Simulation summary

LDA predicts that TiSi2C3 in I-4m2, #119 has an elastic Debye temperature θ_D of 729.1 K.
PET-OMAD-S (machine-learned potential) predicts that stannite CZGSe in I-42m, #121 has an average volume per atom of 21 A^3/atom. Experiment gives it a volume of 21.73 Å³/atom (diffraction).
PBEsol predicts that MgCd2Se3 in I-4m2 has a hole effective mass (harmonic mean over directions) of 0.263 m_0.
PBEsol gives Ga3AlN4 in I-42m, #121 an average volume per atom of 11 A^3/atom.
HSE06@PBE predicts that rutile germanium oxide in P4_2/mnm, #136 ((001)-plane biaxial strain: -1.5%) has a calculated band-gap energy of 3.6 eV. In experiments on unstrained GeO2 (rutile, P42/mnm), the band gap is 4.68 eV (10 K, optical absorption).
PET-OMAD-S (machine-learned potential) predicts that CaAuBi in F-43m, #216 has a heat of formation of -0.7 eV atom⁻¹.
PBE0 gives zinc-blende SiGe in F-43m (at 2 GPa) a calculated E_g^dir of 3.345 eV.
PET-OMAD-S (machine-learned potential) predicts that NbRuNiSi2 in I-4m2 has an average volume per atom of 14 A^3/atom.
r²SCAN predicts that rutile stannic oxide has a calculated E_g^dir of 1.714 eV. In the lab, it shows a band gap of 3.6 eV (n-type).
PBEsol gives MgAl2O4 spinel in Fd-3m (-1.5% biaxial strain in the (001) plane) (remark: doubtful) a hole effective mass (harmonic mean over directions) of 2.206 m_0.
PBEsol on HSE06 bands + spin-orbit coupling predicts that BN (boron nitride) in F-43m, #216 has a 300 K electron mobility averaged over x, y and z of 1143 cm² V⁻¹ s⁻¹, an electron mobility μ_n (avg. in strained plane, T = 300 K) of 1143 cm² V⁻¹ s⁻¹, a μ_n (300 K, normal to strain plane) of 1143 cm² V⁻¹ s⁻¹, a μ_p at 300 K (isotropic average) of 343.6 cm² V⁻¹ s⁻¹, a ⟨μ_h⟩ in the strained plane (300 K) of 343.6 cm² V⁻¹ s⁻¹ and a μ_h,⊥ (⊥ to strained plane, T = 300 K) of 343.6 cm² V⁻¹ s⁻¹. As measured, it has an electron mobility of 200 cm²/(V s) (zincblende, n-type, highest achieved, donor density 6e16 cm-3) and a hole mobility of 500 cm²/(V s) (cubic, 5e+18 carriers per cm³, Hall mobility, p-type).
SCAN predicts that YAlN2 in P4/nmm, #129 (remark: doubtful: it includes the strain energy of another functional's geometry) has a heat of formation of -1.5 eV atom⁻¹.
PET-MAD-S 1.6 (machine-learned potential) gives β-BaCu2S2 an average volume per atom of 19 A^3/atom. When BaCu2S2 (Pnma) is measured, the volume is 19.67 Å³/atom (diffraction).
PBEsol predicts that hexagonal lanthanum oxysulphide (under 4 GPa) has an a-axis lattice constant of 3.978 angstrom, a lattice constant c of 6.787 angstrom, a calculated density of 6.104 g/cm^3, a mean nearest-neighbour distance of 2.499 angstrom, a shortest La nearest-neighbour distance of 2.381 angstrom and a longest La bond length in the first coordination shell of 2.389 angstrom. When La2O2S (A-type rare earth oxide, P-3m1) is measured, a = 4.051, c = 6.943 Å. When La2O2S (hexagonal, P-3m1) at ambient pressure is measured, the density is 5.81 g/cm³.
WC predicts that Hf2Pd in I4/mmm, #139 (in the unit cell of Hf2Au) has a near-Fermi-level density of states (DOS, window half-width ≈ 0.2 eV) of 0.775 states/eV per atom and a ⟨v_F⟩ of 3.833 10⁵ m/s.
PBEsol predicts that TiRhCoAl in P4mm has a near-Fermi-level density of states (DOS, window half-width ≈ 0.2 eV) of 0.628 states/eV per atom, a ⟨v_F⟩ of 2.685 10⁵ m/s, a polycrystalline shear modulus in the Voigt-Reuss-Hill approximation of 73.52 GPa, a Young's modulus (Voigt–Reuss–Hill average) of 196.7 GPa, an elastic stiffness coefficient c11 of 255.4 GPa and an elastic stiffness coefficient c12 of 190.9 GPa.